Computed values

formula  space group  case  functional  remark  result  expt.
Mo<sub>7</sub>SeBr<sub>16</sub>Cl<sub>8</sub>  Cm  -  r2SCAN+U+rVV10  -  modulus of rigidity (G) 7 GPa; modulus of elasticity 17 GPa  -
CdIn2SnP4  I-42m  -  HSE06+D3  -  total magnetic moment per atom 0.0 μ_B/atom  -
Mn<sub>2</sub>GeSe<sub>4</sub> olivine  -  -  HSE06 hybrid DFT  -  theoretical electronic band gap 1.3 eV  -
GaCd<sub>2</sub>CuSe<sub>4</sub>  I-42m  O<sub>i</sub>  the study of a defect (r2SCAN+rVV10, against HSE06's band edges)  -  energy of formation of the defect with the Fermi energy at the gap centre, in the growth limit that favours it 1.99 eV; midgap interstitial formation energy E<sub>form</sub> relative to the elemental phase -0.44 eV  -
alpha-stannous oxide  P4/nmm  -  r2SCAN+rVV10  -  theoretical density 6.49 g/cm^3; E<sub>coh</sub> 4.54 eV/atom  density = 6.446 g/cm³ (tetragonal), cohesive energy = 837.1 kJ/mol (atomisation enthalpy at 298 K)
La2Al17  R-3m  -  DFT (PBEsol)  -  average volume per atom 18 Å³/atom  -
Ir<sub>2</sub>Cd<sub>2</sub>O<sub>7</sub> pyrochlore  -  -  r2SCAN meta-GGA  -  theoretical density 9.24 g/cm^3; energy above the convex hull of competing phases -69 meV atom⁻¹; E<sub>coh</sub> 4.32 eV/atom; electronic DOS g(E<sub>F</sub>) 0.44 per eV per atom  -
NbS (niobium monosulfide)  P-6m2  face: (0 0 1)  DFT (PBEsol)  with most of the surface rearranged  mean surface energy of the equilibrium morphology 1.26 J/m2; Wulff area fraction of the main facet family 57 %; equilibrium crystal shape (ECS) flatness 1; elongation ratio of the Wulff shape 1.08; sphericity of the equilibrium crystal shape 0.97; E<sub>f</sub> of a 5 nm nanoparticle -0.941 eV/atom  -
Ag2HgGeSe4  I-42m  (110) surface, slab: large  the study of adsorption in HSE06 (starting from r2SCAN+rVV10's structures)  -  CO adsorption energy (HSE06) -0.27 eV  -
(21-1) ZrGd<sub>2</sub>O<sub>5</sub> surface  P2<sub>1</sub>/c  -  r2SCAN meta-GGA  -  surface energy 1.0 J/m2  -
NiYSi<sub>2</sub>  Cmcm  -  r2SCAN, harmonic  -  softest optical mode frequency at the Γ point (r2SCAN, negative for an unstable mode) 124 1/cm; highest optical phonon frequency at the Gamma point calculated with r2SCAN without LO/TO splitting 423 1/cm; lowest cell-doubling phonon frequency (r2SCAN, negative if imaginary) 70 1/cm; largest imaginary phonon frequency (r2SCAN, given as negative, 0 if none) 0 1/cm; maximum phonon wavenumber at the r2SCAN level 423 1/cm; mean vibrational frequency from the r²SCAN functional 237 1/cm  -
(121) AlNa<sub>3</sub>As<sub>2</sub> surface  Ibam  -  r2SCAN meta-GGA  -  surface energy 0.4 J/m2  -
MgGdCsTe<sub>3</sub>  Cmcm  -  r2SCAN meta-GGA  -  formation energy per atom -1.5 eV/atom  -
orthorhombic Nd<sub>3</sub>CuGe<sub>2</sub>  Pnma  -  r2SCAN meta-GGA  -  theoretical density 7.09 g/cm^3; energy above the convex hull of competing phases 19 meV atom⁻¹; electronic DOS g(E<sub>F</sub>) 0.44 per eV per atom  -
MgGa2SiN4  I-42m  -  the study of doping limits (r2SCAN, against HSE06's band edges)  -  n-type Fermi-level pinning position below the conduction band edge 0.39 eV; VBM-referenced Fermi energy at the hole-doping limit 1.71 eV; max(n-type doping limit below CBM, p-type doping limit above VBM) 1.71 eV  -
(041) Ag<sub>4</sub>LiSb surface  Cmmm  -  r2SCAN meta-GGA  -  surface energy 0.7 J/m2  -
(10-14) MgSnB<sub>2</sub>O<sub>6</sub> surface  R-3  -  r2SCAN meta-GGA  about 0.5 eV less on a face of like energy  semilocal electron affinity χ = E<sub>vac</sub> − E<sub>C</sub> 3.45 eV; semilocal ionization energy 8.18 eV  -
ZnNdCsSe<sub>3</sub>  Cmcm  -  r2SCAN meta-GGA  -  average volume per atom 32 Å³/atom  -
Sr<sub>2</sub>SiS<sub>4</sub>  P2<sub>1</sub>/m  -  HSE06 hybrid DFT  -  theoretical smallest direct gap 4.11 eV; theoretical SOC-corrected band gap 3.95 eV  band gap = 4.35 eV (monoclinic P21/m, powder, diffuse reflectance)
ordered CdTe<sub>0.2</sub>Se<sub>0.8</sub>  P3m1  Cd<sub>i</sub>  r2SCAN+rVV10  may include the filling of a band  Cd–host binding energy for a single guest atom -1.68 eV  -
In<sub>2</sub>MgGeN<sub>4</sub>  I-42m  -  evGW0  -  theoretical electronic band gap 2.2 eV  -
HfGeO<sub>4</sub> (hafnium germanate)  I4<sub>1</sub>/amd  (100)-oriented surface  r2SCAN meta-GGA  -  ionization potential (IP) 7.5 eV  -
Ga<sub>2</sub>MgY<sub>2</sub>  P4/mbm  -  r2SCAN meta-GGA  -  formation energy per atom -0.6 eV/atom  -
(001) CdHgAsI surface  Pmma  -  r2SCAN+rVV10  -  ionization potential (IP) 5.6 eV  -
Mg16Hf7TcO32  C2/m  -  HSEsol  the magnetic order is undecided  total magnetic moment per atom 0.1 μ_B/atom  -
MnIrSi  Pnma  -  r2SCAN meta-GGA  -  total magnetic moment per atom 0.0 μ_B/atom  -
CsScTe2  P63/mmc  (0001) surface  r2SCAN meta-GGA  -  surface energy 0.4 J/m2  -
(101) WThSi<sub>2</sub> surface  Pnma  -  r2SCAN+rVV10  -  surface energy 2.0 J/m2  -
beta-ditantalum nitride  -  dilute Hf solute  r2SCAN meta-GGA  -  enthalpy of solution of Hf -1.07 eV; E<sub>sol</sub>(Hf) at the solubility limit 0.06 eV; Hf-induced volume change per dopant atom 2.3 Å³  -
Li<sub>4</sub>C<sub>3</sub>  C2/m  -  DD-RSH-CAM  -  theoretical electronic band gap 2.1 eV  -
Be<sub>2</sub>CdTe<sub>3</sub>  Cc  -  HSE06 hybrid DFT  -  theoretical smallest direct gap 2.97 eV; theoretical SOC-corrected band gap 2.40 eV  -
LiPb2NiO6  P1  -  r2SCAN meta-GGA  -  formation energy per atom -1.2 eV/atom  -